Calculated properties

When indium on the cadmium site (InCd) in CdSnSe2 (space group P4/mmm) (1 in 8) is calculated with DFT (r2SCAN), the density of states within about 0.4 eV of the Fermi level is 0.191 states/eV per atom.
When ordered Cd0.2Zn0.8S0.8Te0.2 (space group R3m) is calculated with DFT-PBE, the elastic constant C44 is 21.85 GPa.
We ran revTPSS on an atomically thin sheet of BN (space group P-6m2) (4 layers) and found that its computed band gap is 4.48 eV. In experiments on BN (P-6m2), the optical gap is 5.83 eV (film, 1 layer, UV-vis absorption).
We ran PBE+D4 on SbGaSe2Te (space group R3m) and found that its volume is 25.1 Å³/atom.
When an atomically thin sheet of ordered AlTe0.5Se0.25S0.25 is calculated with DFT (r2SCAN), the electron effective mass is 0.45 m_e.
We ran vdW-DF-cx on ordered In0.5Ga0.5As0.5Sb0.5(11-20) surface (space group P3m1) (4.3 Å film) and found that its computed smallest direct gap is 1.570 eV.
When a sheet of CdCl2 (space group R-3m) (1 layer) is calculated with DFT (LDA), the ionization potential is 8.12 eV.
When a neutral Si vacancy in inverse Heusler Mn2RuSi (space group F-43m) (32-atom cell, from the pure elements) is calculated with PET-OMat-S (machine-learned potential), the formation energy is 3.74 eV.
When WMo3N4 (space group P-3m1) is calculated with DFT (LDA), the density of states within about 0.4 eV of the Fermi level is 0.407 states/eV per atom.
We ran DFT-PBEsol on a neutral C vacancy (next to 3 Hf and 3 Mo) in Hf2Zr2MoC5 (space group R-3m) (30-atom cell, from the pure elements) and found that its formation energy is -0.38 eV.
When the (010) surface of lautite (CuAsS) (space group Pnma) (5.6 Å film) is calculated with DFT-PBE, the ionization potential is 4.82 eV.
We ran DFT (r2SCAN) on the (010) surface of AuSe (space group C2/m) (3.7 Å film) (remark: doubtful: it includes the strain energy of another functional's geometry) and found that its surface energy is 0.70 J/m2.